DFT results

compound & symmetry & system & theory & remark & result & experiment \\
\hline
O$_2$Si & #141 & [100] axis strained uniaxially by +0.5% & DFT (r2SCAN) & - & elastic strain energy 0.192 meV per atom; longitudinal stress in uniaxial tension (+) or compression (−) 0.618 GPa & - \\
chalcopyrite Sb$_2$SnZn & - & uniaxial ε_[100] = +3%, ε$_⊥$ = 0 & DFT-PBEsol & - & elastic strain energy 5.618 meV per atom; longitudinal stress in uniaxial tension (+) or compression (−) 1.982 GPa & - \\
Si$_2$Ta & #12 & [001] axis strained uniaxially by -1% & PET-OMAD-S (machine-learned potential) & - & average volume per atom 15.8 A^3/atom & unstrained Si2Ta (P6422): volume 14.47 Å³/atom (diffraction) \\
La$_2$SbSnY & #26 & - & DFT (r2SCAN) & - & average volume per atom 32.1 A^3/atom & - \\
RbSc$_2$Se$_4$Tl & #187 & - & DFT (LDA) & doubtful: it includes the strain energy of another functional's geometry & formation enthalpy -1.43 eV/atom & - \\
CsCl-type InLa & - & - & optB88-vdW & - & DOS near E$_F$ (about ±0.2 eV) 0.623 states/eV per atom; mean carrier speed at the Fermi energy 3.352 10⁵ m/s; modulus of rigidity (Hill average) 19.18 GPa; polycrystalline Young's modulus (Hill) 51.18 GPa; stiffness matrix element C11 61.40 GPa; stiffness matrix element C12 46.61 GPa & - \\
Mg$_2$Pb$_3$S$_2$Se$_3$ & #44 & [100] axis strained uniaxially by -0.75% & hybrid DFT (HSE06) & - & largest Pb–ligand distance in the first coordination shell 3.209 Å; average strain perpendicular to the loading direction 0.210 % & - \\
BiCo$_3$CuIn & #156 & - & DFT-PBEsol & - & magnetic moment 0.21 μB per atom & - \\
Cu6Hf2TaAs6 & P-31m & -3% biaxial strain in the (11-20) plane & optPBE-vdW & - & computed band gap 0.00 eV & - \\
C$_{14}$H$_8$Fe$_2$N$_6$O$_4$S$_4$ & #2 & P = 2 GPa & LDA+U & - & largest single-site spin moment (m$_{max}$) 3.030 μB & - \\
RbGeCl3 & Pmn21 & - & DFT-PBEsol & - & average volume per atom 28.2 A^3/atom & RbGeCl3 (P21/m): volume 30.86 Å³/atom (diffraction) \\
Al$_2$LaLuO$_6$ & #123 & - & DFT-PBEsol & doubtful & hole conductivity effective mass (directional harmonic mean) 0.843 m₀ & - \\
C$_4$H$_6$N$_4$O$_3$Se$_2$ & #2 & -2.4% (100) biaxial strain & r2SCAN+D3(BJ) & - & unit-cell edge length a 5.565 Å; b 8.647 Å; c 9.230 Å; crystallographic density D$_x$ 2.538 g/cm3; mean nearest-neighbor separation 1.259 Å; minimum first-shell distance around O 1.235 Å & - \\
BeCdS$_4$Zn$_2$ & #121 & - & hybrid DFT (HSE06) & - & onset of the high-absorption region (α ≥ 10/μm) 4.596 eV; reflectance R at λ = 589 nm 16.42 %; RI at 589 nm 2.362; imaginary refractive index (589 nm) 0.000; RI at 193 nm 3.064; imaginary refractive index (193 nm) 1.295 & - \\
Cr$_3$IrN & #221 & - & HSE12s & - & computed band gap 0.00 eV & - \\
C14H10In2Cl4O4 & P-1 & - & DD-RSH-CAM+SOC & - & computed band gap 5.77 eV & - \\